| Compound | Symmetry | Case | Theory | Result | experimental value |
|---|---|---|---|---|---|
| Cd3Pb2S6Sn | P3m1, no. 156 | - | M11 | calculated minimum direct band gap 4.868 eV; median energy of optical transitions 7.832 eV | - |
| O8Pb5Sr3 | I4mm, no. 107 | using the Ba3Pb5O8 cell parameters | DD-r2SCANH | calculated minimum direct band gap 3.310 eV; median energy of optical transitions 6.480 eV | - |
| AlAsInP | Pmm2, no. 25 | external pressure of 1.5 GPa | HSE06@PBE | calculated minimum direct band gap 1.954 eV | - |
| BrCl4InK4 | Cm, no. 8 | biaxial ε_∥ = -1.2%, (001) plane | HSE06 | calculated minimum direct band gap 4.025 eV | - |
| Ag2S8SnY2Zr | C2/m, no. 12 | - | HSE06 | calculated minimum direct band gap 0.900 eV | - |
| Mg4Se5Sn3Te2 | R3m, no. 160 | - | r2SCAN | calculated minimum direct band gap 0.852 eV | - |
| Mg4O8SiSn | P3m1, no. 156 | - | HSE06 | calculated minimum direct band gap 4.843 eV; median energy of optical transitions 12.78 eV | - |
| anti-Ruddlesden–Popper As2Ca4O | I4/mmm, no. 139 | biaxially strained by +1.5% in the (100) plane, cell otherwise fixed | TASK | calculated minimum direct band gap 2.519 eV | - |
| As6BiRb3Se12 | P-3, no. 147 | - | r2SCAN | calculated minimum direct band gap 1.898 eV | - |
| InS6Sc3 | Cmc21, no. 36 | - | HSEsol | calculated minimum direct band gap 2.658 eV | - |
| Cd2ZnS2Se | Cmc21 | - | r2SCANh | calculated minimum direct band gap 2.283 eV | - |
| AlInSe2 | I-42d, no. 122 | external pressure of 1 GPa | r2SCAN | calculated minimum direct band gap 1.927 eV | - |
| AlCuGa4Te8 | P-42m, no. 111 | - | TASK | calculated minimum direct band gap 0.973 eV | - |
| Cd3S4Se4Zn5 | P3m1, no. 156 | - | r2SCAN | calculated minimum direct band gap 1.248 eV | - |
| Ba2CdSrTe4 | P2/m, no. 10 | - | LDA | calculated minimum direct band gap 0.756 eV | - |
| γ-CsI3Pb | - | - | HSE06 | calculated minimum direct band gap 3.309 eV | - |
| NbO6Sr2Y | P21/c, no. 14 | external pressure of 8 GPa | LDA | calculated minimum direct band gap 3.390 eV | NbO6Sr2Y (P21/c) at ambient pressure: band gap = 3.9 eV (powder, diffuse reflectance) |
| OII-HfO2 | - | - | r2SCAN | calculated minimum direct band gap 3.943 eV | HfO2 (monoclinic, P21/c): smallest direct gap = 5.61 eV (powder, 300 K, diffuse reflectance) |
| C6H18N8O6S2 | P-1, no. 2 | biaxial ε_∥ = -3.6%, (001) plane | HSE06+D3 | calculated minimum direct band gap 4.256 eV; E_strained − E_unstrained 3.588 meV/atom; average in-plane stress (tensile positive) -1.498 GPa | - |
| Ac2BrILa4O8 | I4/mmm, no. 139 | - | HSE06 | calculated minimum direct band gap 4.085 eV | - |
| Li5PSe | P4/mmm, no. 123 | using the Li5PS cell parameters | r2SCAN0 | calculated minimum direct band gap 3.759 eV | - |
| Ge4SSn2Te5 | P3m1, no. 156 | - | HSE06 | calculated minimum direct band gap 0.589 eV | - |
| HgS4Sn2Zn | Cm, no. 8 | - | HSE06 | calculated minimum direct band gap 1.178 eV | - |
| kesterite Cu2GeTe4Zn | - | uniaxially strained by +1.5% along [001] | HSE06 | calculated minimum direct band gap 0.693 eV | - |
| chalcopyrite As2SnZn | I-42d, no. 122 | uniaxially strained by +2.4% along [110] | r2SCAN50 | calculated minimum direct band gap 2.556 eV | unstrained As2SnZn (I-42d): band gap = 0.7 eV |
| CuO3ScZn | P3m1, no. 156 | - | HSE06+D3(BJ) | calculated minimum direct band gap 2.108 eV | - |
| Cd2Mg3Se6Zn | P-4m2, no. 115 | - | HSEsol | calculated minimum direct band gap 2.415 eV; directionally averaged hole effective mass (harmonic mean) 0.423 m₀ | - |
| AsHf2KO6 | Amm2, no. 38 | external pressure of 9 GPa | PBE0@PBE | calculated minimum direct band gap 6.107 eV | - |
| BiRhSe | P213, no. 198 | biaxial ε_∥ = +2%, (111) plane | sX-LDA | calculated minimum direct band gap 0.824 eV | - |
| Cd6Hg2Se5Te3 | P3m1 | - | r2SCAN0 | calculated minimum direct band gap 1.154 eV | - |
| BiNaO6Ti2 | Cmm2, no. 35 | using the NaBiSn2O6 cell parameters | PBE0 | calculated minimum direct band gap 4.609 eV | unstrained Bi0.5Na0.5TiO3 (rhombohedral perovskite, R3c): band gap = 3.3 eV |
| CsRbK2Ca4P4 | I4mm | - | SCAN0 | calculated minimum direct band gap 3.427 eV | - |